crystal & space group & theory & remark & magnetic moment per atom [μB per atom] & expt. \\
\hline
tetragonal ThFe$_{2}$Si$_{2}$ & I4/mmm & r2SCAN+rVV10 & - & 0.0 & - \\
cubic Sr$_{11}$In$_{3}$Ga$_{4}$ & Fm$\bar{3}$m & DFT (PBEsol) & - & 0.0 & - \\
Sc11Os4 & Fm-3m & r2SCAN meta-GGA & - & 0.0 & - \\
hexagonal BiTa$_{7}$O$_{19}$ & P$\bar{6}$c2 & r2SCAN meta-GGA & - & 0.0 & - \\
cubic ordered Ga$_{0.25}$Al$_{0.75}$As & P$\bar{4}$3m & HSE06 hybrid DFT & - & 0.0 & - \\
ScVO3 & Ibca & r2SCAN+U & the magnetic order is undecided & 0.4 & - \\
tetragonal BaCdAsF & P4/nmm & HSE06 hybrid DFT & - & 0.0 & - \\
monoclinic Cs$_{3}$BS$_{3}$ & P2$_{1}$/c & r2SCAN meta-GGA & - & 0.0 & - \\
YBi3O6 & Ia-3 & r2SCAN meta-GGA & - & 0.0 & - \\
trigonal Sc$_{2}$MgCu$_{3}$ & P$\bar{3}$m1 & r2SCAN meta-GGA & - & 0.0 & - \\
orthorhombic LaMnSi$_{2}$ & Cmcm & r2SCAN meta-GGA & - & 0.0 & saturation moment per atom 0.45 μB (powder, 4.2 K, magnetisation extrapolated to infinite field) \\
monoclinic Cu$_{2}$ZnGeSe$_{2}$S$_{2}$ & C2 & r2SCAN meta-GGA & - & 0.0 & - \\
PaTaO5 & C2/c & r2SCAN meta-GGA & - & 0.0 & - \\
trigonal Li$_{3}$LaBi$_{2}$ & P$\bar{3}$m1 & r2SCAN+rVV10 & - & 0.0 & - \\
orthorhombic Ir$_{2}$ZrSi & Pnma & r2SCAN meta-GGA & - & 0.0 & - \\
tetragonal ordered ZnSe$_{0.2}$S$_{0.8}$ & I$\bar{4}$ & HSE06+D3 & - & 0.0 & - \\
monoclinic (CH$_{8}$N$_{5}$)(C$_{4}$N$_{5}$) & P2$_{1}$ & DFT (PBEsol) & - & 0.0 & - \\
tetragonal SnGe$_{2}$O$_{6}$ & P4$_{2}$/mnm & r2SCAN+rVV10 & - & 0.0 & - \\
hexagonal Ni$_{6}$ZnSn & P$\bar{6}$m2 & r2SCAN meta-GGA & the magnetic order is undecided & 0.0 & - \\
Sb2S3 & Pnma & HSE06+D3 & - & 0.0 & - \\
tetragonal WOI$_{2}$Br & P4$_{2}$/mnm & HSE06 hybrid DFT & - & 0.0 & - \\
tetragonal YBiTe & P4/nmm & r2SCAN+rVV10 & - & 0.0 & - \\
LiCdGaS3 & Cm & HSE06 hybrid DFT & - & 0.0 & - \\
GaSbO4 & P21/c & r2SCAN meta-GGA & - & 0.0 & - \\
CuNbO3 & C2/m & HSEsol & - & 0.0 & - \\
hexagonal CsSrHg$_{4}$ & P6/mmm & r2SCAN meta-GGA & - & 0.0 & - \\
Sr3ZnAl4 & P63mc & r2SCAN meta-GGA & - & 0.0 & - \\
cubic FeBe$_{3}$ & Pm$\bar{3}$m & r2SCAN meta-GGA & - & 0.4 & - \\
tetragonal strontium yttrium tantalate (Sr$_{2}$YTaO$_{6}$) & I4/m & r2SCAN meta-GGA & - & 0.0 & - \\
monoclinic tungsten(VI) oxide (WO$_{3}$) & P2$_{1}$/c & r2SCAN meta-GGA & - & 0.0 & - \\
tetragonal BaLa$_{2}$MnS$_{5}$ & I4/mcm & r2SCAN meta-GGA & - & 0.0 & - \\
orthorhombic RbCu$_{2}$TaSe$_{4}$ & Ama2 & r2SCAN+rVV10 & - & 0.0 & - \\